Compound & Symmetry & Case & measured & Functional & Theoretical bandgap energy [eV] \\
\hline
LaYO2Te & I4mm & - & - & DFT-HSE06 & 2.25 \\
tetragonal Mo4 V5 & I4/mmm & (110) surface, slab thickness = 12.9 Å & - & DFT-HSE06 & 0.00 \\
ZrTaSnSe6 & Cm & sheet, 1 layer & - & DFT-r2SCAN & 0.00 \\
trigonal Ni1 P2 Si1 & P3m1 & - & - & HSE03 & 0.00 \\
Cd5Se4Te & I-4 & (100) surface, 19.5 Å film & CdSe0.8Te0.2 (alloy, P63mc): band gap = 1.56 eV (film, optical absorption) & DFT-PBEsol & 0.57 \\
Ge4 Ir2 Ni1 & - & slab model of the (001) surface, slab thickness of about 11 Å, indexed in the ordered cell, Ir atoms nearest the surface replaced with Co & - & HISS & 0.00 \\
cubic La2 Pd1 Ru1 & Fm$\bar{3}$m & - & - & DFT-HSE06 & 0.00 \\
tetragonal ordered CdS$_{0.4}$Se$_{0.6}$ & I$\bar{4}$m2 & - & - & DFT-r2SCAN & 1.17 \\